Computed values

HfCoNiSi₂ (space group I-4m2, tetragonal) by PET-OMat-S (machine-learned potential) (remark: without LO-TO splitting) -> highest phonon wavenumber at q = 0 (without LO–TO splitting) 508 cm^-1
In₂GaAs₃ (space group P3m1, trigonal), +3% equibiaxial strain in (0001) by PET-OMat-S+D3(BJ) (machine-learned potential) (remark: without LO-TO splitting) -> highest phonon wavenumber at q = 0 (without LO–TO splitting) 239 cm^-1
ordered Sn₀.₇₅Si₀.₂₅C (space group P-43m, cubic), +1.6% equibiaxial strain in (001) by DFT-LDA (remark: without LO-TO splitting) -> highest phonon wavenumber at q = 0 (without LO–TO splitting) 688 cm^-1
Y₂ScTiO₆ (space group I4/m, tetragonal) by MACE-MPA-0 (machine-learned potential) (remark: without LO-TO splitting) -> highest phonon wavenumber at q = 0 (without LO–TO splitting) 694 cm^-1
tungsten disulfide, 2D sheet, in-plane ε_xx = ε_yy = +1.6% by r2SCAN meta-GGA (remark: without LO-TO splitting) -> highest phonon wavenumber at q = 0 (without LO–TO splitting) 429 cm^-1
VCu₂Sn (space group Ama2, orthorhombic) by MACE-MPA-0 (machine-learned potential) (remark: without LO-TO splitting) -> highest phonon wavenumber at q = 0 (without LO–TO splitting) 215 cm^-1
MoCSi (space group I4mm, tetragonal), +0.8% equibiaxial strain in (001) by DFT (PBEsol) (remark: without LO-TO splitting) -> highest phonon wavenumber at q = 0 (without LO–TO splitting) 457 cm^-1
LiIO3 (space group P63), -1% biaxial strain in the (0001) plane by DFT (PBE) (remark: without LO-TO splitting) -> highest phonon wavenumber at q = 0 (without LO–TO splitting) 769 cm^-1 [measured: unstrained LiIO3 (P63): highest zone-centre phonon = 848 cm⁻¹ (single crystal, E1 polar mode, Raman)]
luzonite-type Al₀.₂₅Ga₀.₇₅As by PET-OMAD-S (machine-learned potential) (remark: without LO-TO splitting) -> highest phonon wavenumber at q = 0 (without LO–TO splitting) 344 cm^-1
wurtzite GaSb (space group P63mc), -3% biaxial strain in the (10-10) plane, other dimensions held by PET-OMAD-S (machine-learned potential) (remark: without LO-TO splitting) -> highest phonon wavenumber at q = 0 (without LO–TO splitting) 232 cm^-1 [measured: unstrained GaSb (zinc blende, F-43m): highest zone-centre phonon = 225.6 cm⁻¹ (Raman scattering)]
β-tin selenide by r2SCAN+rVV10 (remark: without LO-TO splitting) -> highest phonon wavenumber at q = 0 (without LO–TO splitting) 171 cm^-1
ordered W₀.₅Mo₀.₅O₃ (space group P4/nmm, tetragonal), ε_biax = +1% in the (110) plane, all other strains zero by PET-MAD-S 1.6 (machine-learned potential) (remark: without LO-TO splitting) -> highest phonon wavenumber at q = 0 (without LO–TO splitting) 1006 cm^-1
scandium antimonide (space group Fm-3m, cubic), lattice fixed to that of ScAs by PET-OMat-S (machine-learned potential) (remark: without LO-TO splitting) -> highest phonon wavenumber at q = 0 (without LO–TO splitting) 295 cm^-1
manganese sulfide (space group P6₃/mmc, hexagonal) by DFT (PBE) (remark: not the ground state; without LO-TO splitting) -> highest phonon wavenumber at q = 0 (without LO–TO splitting) 252 cm^-1 [measured: MnS (rock salt, Fm-3m): highest zone-centre phonon = 185 cm⁻¹ (infrared reflectance)]
Ag₂CuSn (space group Pm, monoclinic) by MACE-MPA-0 (machine-learned potential) (remark: without LO-TO splitting) -> highest phonon wavenumber at q = 0 (without LO–TO splitting) 152 cm^-1
NbVC (space group P4/nmm, tetragonal) by MACE-MPA-0 (machine-learned potential) (remark: without LO-TO splitting) -> highest phonon wavenumber at q = 0 (without LO–TO splitting) 604 cm^-1
ordered Hg₀.₂₅Zn₀.₇₅S₀.₅Se₀.₅ (space group Cm, monoclinic) by MACE-MPA-0 (machine-learned potential) (remark: without LO-TO splitting) -> highest phonon wavenumber at q = 0 (without LO–TO splitting) 293 cm^-1
ordered Hg₀.₅Zn₀.₅S (space group P3m1, trigonal) by DFT (PBEsol) (remark: without LO-TO splitting) -> highest phonon wavenumber at q = 0 (without LO–TO splitting) 327 cm^-1
Cd₂HgSSe₂ (space group I-4m2, tetragonal) by r2SCAN meta-GGA (remark: without LO-TO splitting) -> highest phonon wavenumber at q = 0 (without LO–TO splitting) 251 cm^-1
LuMn₂AlAs (space group I4mm, tetragonal) by SevenNet-0 (machine-learned potential) (remark: without LO-TO splitting) -> highest phonon wavenumber at q = 0 (without LO–TO splitting) 359 cm^-1
wurtzite gallium phosphide, +1% axial strain in the [1-100] direction by DFT (PBEsol) (remark: without LO-TO splitting) -> highest phonon wavenumber at q = 0 (without LO–TO splitting) 365 cm^-1 [measured: unstrained GaP (zinc blende, F-43m): highest zone-centre phonon = 367 cm⁻¹ (Raman spectroscopy)]
BaPbSn₂O₆ (space group Cm, monoclinic) by MACE-MPA-0+D3(BJ) (machine-learned potential) (remark: without LO-TO splitting) -> highest phonon wavenumber at q = 0 (without LO–TO splitting) 663 cm^-1
cubic cadmium zirconate by DFT (PBEsol) (remark: without LO-TO splitting) -> highest phonon wavenumber at q = 0 (without LO–TO splitting) 619 cm^-1
NaCl-type hafnium monoboride by DFT-LDA (remark: without LO-TO splitting) -> highest phonon wavenumber at q = 0 (without LO–TO splitting) 474 cm^-1
FeCoNi₆ (space group P4/mmm, tetragonal) by MACE-MPA-0 (machine-learned potential) (remark: without LO-TO splitting) -> highest phonon wavenumber at q = 0 (without LO–TO splitting) 264 cm^-1
Ge5Si3 (space group P3m1) by PET-MAD-S 1.6 (machine-learned potential) (remark: without LO-TO splitting) -> highest phonon wavenumber at q = 0 (without LO–TO splitting) 480 cm^-1
ordered HgS₀.₈Se₀.₂ (space group R3m, rhombohedral) by PET-MAD-S 1.6 (machine-learned potential) (remark: without LO-TO splitting) -> highest phonon wavenumber at q = 0 (without LO–TO splitting) 271 cm^-1
TiWN₂ (space group P-6m2, hexagonal), P = 4 GPa by PET-OMAD-S (machine-learned potential) (remark: without LO-TO splitting) -> highest phonon wavenumber at q = 0 (without LO–TO splitting) 666 cm^-1
CaMnF₄ (space group I4/mcm, tetragonal), -1.2% equibiaxial strain in (001) by DFT (PBE) (remark: without LO-TO splitting) -> highest phonon wavenumber at q = 0 (without LO–TO splitting) 425 cm^-1
Sn₂BiTaO₆ (space group R-3, rhombohedral) by SevenNet-0 (machine-learned potential) (remark: without LO-TO splitting) -> highest phonon wavenumber at q = 0 (without LO–TO splitting) 654 cm^-1
NbW2MoS8 (space group Pmm2) by GFN1-xTB (tight binding) (remark: without LO-TO splitting) -> highest phonon wavenumber at q = 0 (without LO–TO splitting) 428 cm^-1
Ge7Si (space group P3m1), +3% biaxial strain in the (0001) plane by GFN1-xTB (tight binding) (remark: without LO-TO splitting) -> highest phonon wavenumber at q = 0 (without LO–TO splitting) 299 cm^-1